{"formula": "Hf3PbO8", "sg": "Immm, No. 71", "case": "-3% biaxial strain in the (001) plane, other dimensions held", "xc": "r²SCAN", "average nearest-neighbour interatomic distance [Å]": 2.049, "minimum distance from Hf to its nearest neighbors [Å]": 2.033, "distance from hafnium to the furthest atom in its first coordination sphere [Å]": 2.067}
{"formula": "chalcopyrite AgAlS2", "sg": "I-42d", "case": "+2.4% biaxial strain in the (001) plane, other dimensions held", "xc": "GGA-PBEsol", "strain-induced change in total energy [meV per atom]": 11.01, "mean in-plane normal stress in the tension-positive convention [GPa]": 3.439}
{"formula": "CsNaSeF6", "sg": "P312, No. 149", "xc": "HSE06+BSE", "binding energy of the lowest zero-momentum exciton [eV]": 2.447, "lowest optically allowed excitonic transition energy [eV]": 3.415, "n(589 nm) with excitonic effects": 1.630}
{"formula": "Rb2SiGeH6", "sg": "Pm, No. 6", "xc": "r2SCANh+SOC", "calculated smallest valence-to-conduction band gap at the same k-point [eV]": 3.292}
{"formula": "Cs2MoO2S2", "sg": "C2/c, No. 15", "case": "-3.6% biaxial strain in the (001) plane, other dimensions held", "xc": "GGA-PBEsol", "lowest Γ-point phonon frequency excluding acoustic modes (imaginary reported as negative) [cm-1]": 26.32, "mean electronic dielectric constant ε∞": 3.716, "mean long-wavelength refractive index": 1.928}
{"formula": "Au2HgSiS4", "sg": "I-42m, No. 121", "xc": "GGA-PBEsol", "ΔHf [eV per atom]": -0.21}
{"formula": "Hf2TaVC4", "sg": "Cmmm, No. 65", "xc": "HSE12s+SOC", "calculated energy band gap [eV]": 0.00}
{"formula": "Cs2Zn2SnTe4", "sg": "C2/m", "case": "on the lattice of Cs2Cd2SnTe4", "xc": "r²SCAN", "average nearest-neighbour interatomic distance [Å]": 3.005, "mean Zn-site bond distance (CN = 4) [Å]": 2.747}
{"formula": "Au4AgIn", "sg": "C2/m", "xc": "LDA", "mean density of states in a window of roughly ±0.2 eV centred on EF [states/eV per atom]": 0.318}
{"formula": "KZn2BS3Cl2", "sg": "R32, No. 155", "xc": "r²SCAN", "volume [Å^3/atom]": 23.9}
{"formula": "K2SeS", "sg": "P63mc", "xc": "r2SCAN+D3(BJ)-ATM", "remark": "without LO-TO splitting", "maximum zone-center phonon frequency (no LO-TO splitting) [cm-1]": 360}
{"formula": "InAlAsSb", "sg": "Pmm2", "case": "-1.2% uniaxial strain along [010]", "xc": "MACE-MPA-0 (machine-learned potential)", "strain-induced change in total energy [meV per atom]": 0.821, "uniaxial stress (tension positive) [GPa]": -0.753}
{"formula": "PbO2", "sg": "I41/amd, No. 141", "case": "+3% biaxial strain in the (100) plane", "xc": "PET-MAD-S 1.6 (machine-learned potential)", "volume [Å^3/atom]": 16.7, "expt.": "unstrained PbO2 (P42/mnm): volume = 13.88 Å³/atom (diffraction)"}
{"formula": "zincblende GaP", "xc": "AM05", "calculated energy band gap [eV]": 1.52, "expt.": "band gap = 2.24 eV (300 K)"}
{"formula": "ordered PbGe0.5Sn0.5", "sg": "R-3m, No. 166", "xc": "r2SCAN+rVV10", "remark": "doubtful: it includes the strain energy of another functional's geometry", "ΔHf [eV per atom]": 0.22}
{"formula": "ordered Mg0.75Cd0.25Te", "sg": "P-43m, No. 215", "case": "at 1 GPa", "xc": "PBEsol+D3", "calculated smallest valence-to-conduction band gap at the same k-point [eV]": 1.835, "expt.": "Mg0.75Cd0.25Te (alloy, F-43m): band gap = 2.8 eV (film)"}
{"formula": "SrGeSSe", "sg": "P4/mmm, No. 123", "xc": "LDA", "ΔHf [eV per atom]": -1.12}
{"formula": "Ag7Cu", "sg": "Fm-3m, No. 225", "xc": "SG4", "ΔHf [eV per atom]": 0.04}
{"formula": "YRuSi", "sg": "P4/nmm, No. 129", "case": "on the lattice of YNiSi", "xc": "r²SCAN", "basal-plane resistivity due to electron-phonon scattering at 300 K [uOhm cm]": 35.23, "c-axis resistivity due to electron-phonon scattering at 300 K [uOhm cm]": 35.51, "EPC constant λ": 0.392, "electron mean free path at 300 K [nm]": 4.262}
{"formula": "Cs4CuAg3Po4", "sg": "I-42m, No. 121", "xc": "r2SCAN+D3(BJ)-ATM", "ΔHf [eV per atom]": -0.56}
{"formula": "AgTi4", "sg": "I4/mmm", "case": "+4.5% shear strain between [100] and [001]", "xc": "EAM (force field)", "remark": "without LO-TO splitting", "maximum zone-center phonon frequency (no LO-TO splitting) [cm-1]": 276}
{"formula": "TaVPt6", "sg": "Cmmm", "case": "+2.4% biaxial strain in the (001) plane", "xc": "HSE", "lowest Γ-point phonon frequency excluding acoustic modes (imaginary reported as negative) [cm-1]": 42.16}
{"formula": "HfCoZn", "sg": "Cmcm, No. 63", "case": "+0.75% uniaxial strain along [100]", "xc": "rMS-RPBEl", "volume [Å^3/atom]": 14.8}
{"formula": "LiBa4AgC2O10", "sg": "I-42m", "xc": "MACE-MPA-0 (machine-learned potential)", "ΔHf [eV per atom]": -2.19}